Within DFT (PBE), ordered W<sub>0.75</sub>Mo<sub>0.25</sub>C in Amm2 (+0.75% uniaxial strain along [100]) is found to have an a-axis length of 2.944 angstrom, a b of 5.679 angstrom, a length of lattice vector c of 10.09 angstrom, a calculated density of 13.70 g/cm³, a mean nearest-neighbour distance of 2.202 angstrom and a shortest center-to-vertex distance in the W coordination polyhedron of 2.198 angstrom.
Within r2SCAN meta-GGA, Ca<sub>3</sub>CoSi<sub>2</sub>O<sub>8</sub> in C2/c is found to have a total magnetic moment per atom of 0.21 Bohr magnetons per atom.
Within DFT (PBEsol), Hf<sub>2</sub>Co<sub>12</sub>P<sub>7</sub> in P-6 (no spin) is found to have an a-axis length of 8.803 angstrom, a length of lattice vector c of 3.477 angstrom, a calculated density of 9.116 g/cm³ and a mean nearest-neighbour distance of 2.210 angstrom.
Ge<sub>2</sub>Si in Imm2 (at 8 GPa) was studied in r2SCAN meta-GGA, where its mean atomic volume equals 20.2 Å³ per atom.
WPtS4 in P-6m2 (at 1.5 GPa) was studied in optB88-vdW, where its electronic density of states near the Fermi level (within about 0.2 eV) equals 0.526 states/eV per atom.
WMoRu<sub>3</sub>Co<sub>3</sub> in Pm was studied in DFT (PBE), where its calculated density equals 12.16 g/cm³, its mean nearest-neighbour distance equals 2.586 angstrom, its a-axis length equals 5.308 angstrom, its b equals 4.235 angstrom, its length of lattice vector c equals 5.314 angstrom and its lattice parameter β (conventional cell) equals 119.7 °.
Within PBE+D4, a sheet of In4TeSe2S is found to have an electron band mass of 0.20 m0.
Within SevenNet-l3i5 (machine-learned potential), Li<sub>2</sub>NbSbO<sub>6</sub> in R-3 (remark: without LO-TO splitting) is found to have a highest Γ-point phonon frequency of 809 cm-1.
ZnCdCu2F8 in I422 was studied in r2SCANh, where its maximum atom-resolved spin moment equals 0.804 Bohr magnetons.
TiCoNiSi<sub>6</sub> in I4mm (at 6 GPa) was studied in MACE-MPA-0 (machine-learned potential), where its mean atomic volume equals 13.8 Å³ per atom.
Cu<sub>6</sub>ZnGe in P-6m2 (+1% uniaxial strain along [0001]) was studied in DFT (PBEsol), where its a-axis length equals 5.135 angstrom, its length of lattice vector c equals 4.224 angstrom, its calculated density equals 8.942 g/cm³, its mean nearest-neighbour distance equals 2.552 angstrom, its shortest center-to-vertex distance in the Ge coordination polyhedron equals 2.567 angstrom and its largest Ge–ligand distance in the first coordination shell equals 2.590 angstrom.
Within DFT (PBE), ordered CdSe<sub>0.25</sub>Te<sub>0.75</sub> in R3m (at 2 GPa) is found to have a mean atomic volume of 33.1 Å³ per atom.
Ba<sub>2</sub>ZrTiO<sub>6</sub> in Amm2 (+2% biaxial strain in the (100) plane) was studied in rigid-ion Morse (force field) (remark: doubtful), where its lowest zone-centre optic mode frequency (negative when imaginary) equals 25.93 cm-1.
Experiment gives NiSe (P63/mmc) a volume of 15.55 Å³/atom (diffraction). Within DFT (PBEsol), hexagonal NiSe is found to have a mean atomic volume of 14.7 Å³ per atom.
ordered Cs<sub>0.5</sub>Rb<sub>0.5</sub>H in R-3m was studied in RPBE, where its enthalpy of formation equals -0.11 eV atom⁻¹.
Al<sub>5</sub>PAs<sub>2</sub>Sb<sub>2</sub> in Cm was studied in DFT (PBE), where its enthalpy of formation equals -0.36 eV atom⁻¹.
A 2D sheet of GeSb<sub>2</sub>Te<sub>4</sub> was studied in rev-vdW-DF2 (remark: doubtful), where its IP equals 5.29 eV.
TaCr<sub>4</sub>C<sub>5</sub> in R-3m (spins alternating (11-20) planes) was studied in DFT (PBEsol) (remark: doubtful), where its maximum atom-resolved spin moment equals 0.664 Bohr magnetons and its energy referenced to the state obtained from a ferromagnetic (FM) initial guess equals 23.76 meV per Cr atom.
PbNiCl4 in C2/m was studied in rev-vdW-DF2, where its mean atomic volume equals 24.0 Å³ per atom.
Within DFT-LDA, CsCl-type TiRu (+2% uniaxial strain along [001]) is found to have an electronic density of states near the Fermi level (within about 0.2 eV) of 0.273 states/eV per atom, an average Fermi velocity of 6.665 10⁵ m/s, an energy difference ΔE with respect to the unstrained lattice of 5.981 meV per atom and a σ<sub>uniaxial</sub> (tensile > 0) of 7.076 GPa.
GeSn<sub>3</sub>Si<sub>2</sub>N<sub>8</sub> in C2 (-0.75% biaxial strain in the (001) plane) was studied in SevenNet-l3i5 (machine-learned potential), where its energy difference ΔE with respect to the unstrained lattice equals 1.276 meV per atom and its mean in-plane stress (negative in compression) equals -2.154 GPa.
Within SevenNet-0 (machine-learned potential), ordered Hf<sub>0.5</sub>Zr<sub>0.5</sub>C in P4/mmm (+0.5% uniaxial strain along [001]) is found to have an energy difference ΔE with respect to the unstrained lattice of 0.483 meV per atom and a σ<sub>uniaxial</sub> (tensile > 0) of 2.380 GPa.
zinc-blende Si<sub>0.5</sub>Ge<sub>0.5</sub> (+2.4% biaxial strain in the (110) plane, other dimensions held) was studied in DFT-LDA, where its lowest zone-centre optic mode frequency (negative when imaginary) equals 392.2 cm-1.
Within LAK, Sr<sub>2</sub>SnPbO<sub>6</sub> in Fm-3m is found to have an electron band mass of 0.13 m0.
In experiments on Cu2ZnSnS4 (I-4), the volume is 20.02 Å³/atom (293 K, diffraction). stannite Cu<sub>2</sub>ZnSnS<sub>4</sub> was studied in DFT (PBEsol), where its mean atomic volume equals 19.4 Å³ per atom.
Within vdW-DF-cx, BiRuO<sub>3</sub> in R3c (-2.4% biaxial strain in the (0001) plane) is found to have an electronic density of states near the Fermi level (within about 0.2 eV) of 0.755 states/eV per atom.
Within DFT (PBE), Ag<sub>3</sub>Cu<sub>3</sub>Sn<sub>2</sub> in Pmm2 is found to have an electronic density of states near the Fermi level (within about 0.2 eV) of 0.282 states/eV per atom.
Within HSE06@PBE, Cd<sub>2</sub>ZnTe<sub>3</sub> in Imm2 (-3% biaxial strain in the (010) plane) is found to have a calculated electronic band gap of 1.53 eV.
MnCoAlSi in F-43m (+1.5% uniaxial strain along [111]) was studied in r2SCAN meta-GGA, where its average Fermi velocity equals 3.457 10⁵ m/s.
Within AM05, CuCo7O8 in R-3m (on the lattice of LiCo7O8) is found to have a maximum atom-resolved spin moment of 2.355 Bohr magnetons.
BaSrZr2O6 in Amm2 (started as Amm2) was studied in DFT-LDA, where its calculated electronic band gap equals 3.14 eV.
SnSi3O8 in Immm was studied in MACE-MPA-0 (machine-learned potential), where its B<sub>0</sub> equals 248 GPa.